DFT results

crystal & symmetry & case & functional & remark & result & experimental value \\
\hline
cadmium selenide & Cmc2_1, orthorhombic & - & PBEsol & - & cell volume per atom 28.3 Å3/atom & CdSe (P63mc): volume = 28.05 Å³/atom (diffraction) \\
Nb3Sb & Pm-3n, cubic & -2.4% axial strain in the [001] direction & PBEsol & doubtful & density of states within about 0.2 eV of the Fermi energy 0.472 states/eV per atom & - \\
K2Sb2Al2O7 & P-3m1 & - & PBEsol & without LO-TO splitting & highest Γ-point phonon frequency 987 1/cm & - \\
TiIr3 & I4/mmm & - & r2SCAN & - & intrinsic resistivity at 300 K 22.8 μΩ·cm & - \\